Computed values

Within mBEEF, LaCu2Ga intermetallic [P63/mmc, hexagonal] is found to have a calculated band gap of 0.00 eV.
Within AM05, Lu8Fe2InGa5 intermetallic [I4/mmm, tetragonal] is found to have a calculated band gap of 0.00 eV.
ordered Ga0.2Al0.8As [I-4m2, tetragonal] was studied in DSH, where its calculated band gap equals 2.27 eV.
Pt2Ni2AgRu3 intermetallic [I4mm, tetragonal] (with the lattice vectors of Pt2Ni2CuRu3) was studied in HISS, where its calculated band gap equals 0.00 eV.
Co2PdSi2 [P4/mbm] (+2.4% biaxial strain in the (100) plane, other dimensions held) was studied in DFT-PBEsol, where its calculated band gap equals 0.00 eV.
Within HISS, Heusler MnCo2Ge (+1% equibiaxial strain in (111)) is found to have a calculated band gap of 0.00 eV. Experimentally, unstrained MnCo2Ge (L21 Heusler, Fm-3m) has a band gap of 0 eV (metallic, no gap).
Within hybrid DFT (HSE06), carborundum (SiC) [I-4, tetragonal] is found to have a calculated band gap of 1.73 eV. In the lab, SiC (hexagonal, P63mc) shows a band gap of 2.86 eV (single crystal).
Within HSE12s, HfZr2Se6 (hafnium zirconium selenide) [P-31c, trigonal] is found to have a calculated band gap of 1.01 eV.
calcium zirconium trioxide (CaZrO3) [Amm2, orthorhombic] was studied in TASK, where its calculated band gap equals 4.98 eV.
MgMnTeO6 [P312, trigonal] (under 6 GPa pressure) was studied in DFT (LDA) (remark: not the ground state), where its calculated band gap equals 0.81 eV.
Within LDA (VWN), ZnPbHg6Se8 [Pm] is found to have a calculated band gap of 0.00 eV.
Within TPSSh, elemental sulfur (S) [C2/c, monoclinic] (-0.75% equibiaxial strain in (100)) is found to have a calculated band gap of 2.99 eV. Measurements on unstrained S (native sulfur, Fddd) find a band gap of 2.6 eV (approximate).
Zr2TiPtSe8 (zirconium titanium platinum selenide) [P2/m, monoclinic] (under 3 GPa pressure) was studied in rev-vdW-DF2, where its calculated band gap equals 0.00 eV.
MnAuLi intermetallic [I4mm, tetragonal] (magnetic configuration: parallel) was studied in DFT-PBEsol, where its calculated band gap equals 0.00 eV.
HgVS2 (mercury vanadium sulfide) [Pmc21, orthorhombic] (magnetic ordering: ferromagnetic) was studied in HSE06+D3(BJ), where its calculated band gap equals 0.00 eV.
HgCdSeTe [P3m1, trigonal] (uniaxial strain ∥ [1-100]: -1.2%) was studied in DFT-PBEsol, where its calculated band gap equals 0.00 eV.
HfPt2S2Se4 [P3m1] was studied in HSE12s, where its calculated band gap equals 0.78 eV.
CsMnC3N3 [Fm-3m] was studied in DFT (LDA), where its calculated band gap equals 0.00 eV.
ordered In0.5Ga0.5P [R3m, rhombohedral] (ordered R3m structure with 38% unlike-atom pairs) was studied in DFT (r2SCAN), where its calculated band gap equals 1.10 eV. When In0.5Ga0.5P (phase not stated) is measured, the band gap is 1.83 eV (p-type).
Within LMBJ, NaBaHgBi intermetallic [F-43m, cubic] (+1.5% (111) biaxial strain, out-of-plane dimension fixed) is found to have a calculated band gap of 1.06 eV.
Within DFT (LDA), MgAs4Se8 [C2/m, monoclinic] is found to have a calculated band gap of 0.00 eV.
Within HISS, WMoRuCo5 intermetallic [Amm2, orthorhombic] is found to have a calculated band gap of 0.00 eV.
Sc4P3S [Cmmm, orthorhombic] was studied in hybrid DFT (HSE06), where its calculated band gap equals 0.00 eV.
Sc3Ag3CrSe8 [R-3m] was studied in hybrid DFT (HSE06), where its calculated band gap equals 0.00 eV.
Ti3Te (titanium telluride) [Pm-3n, cubic] (uniaxial strain ∥ [001]: +1%) was studied in hybrid DFT (HSE06), where its calculated band gap equals 0.00 eV.
InAl4PSb4 [I-4] (at 0.5 GPa) was studied in evGW0@r2SCAN, where its calculated band gap equals 1.79 eV.
Within DSH, titanium nitride bromide (TiNBr) [R-3m, rhombohedral] (with the lattice vectors of ZrNBr) is found to have a calculated band gap of 2.63 eV.
Within DFT (LDA), Sc6AlSn intermetallic [P4/mmm, tetragonal] (sheared by +1.5% between the [001] and [100] axes) is found to have a calculated band gap of 0.00 eV.
MgZn3SeTe3 [P3m1, trigonal] (with the lattice vectors of MgCd3SeTe3) was studied in M06-SX, where its calculated band gap equals 1.26 eV.
AgCuCdSiTe4 [I-4, tetragonal] (+1.6% equibiaxial strain in (001)) was studied in hybrid DFT (HSE06), where its calculated band gap equals 1.07 eV.
V3GaC2 [P63/mmc] was studied in revTPSS, where its calculated band gap equals 0.00 eV.
Zr6MnSn2 intermetallic [P-62m, hexagonal] (under 8 GPa pressure) was studied in DFT (LDA), where its calculated band gap equals 0.00 eV.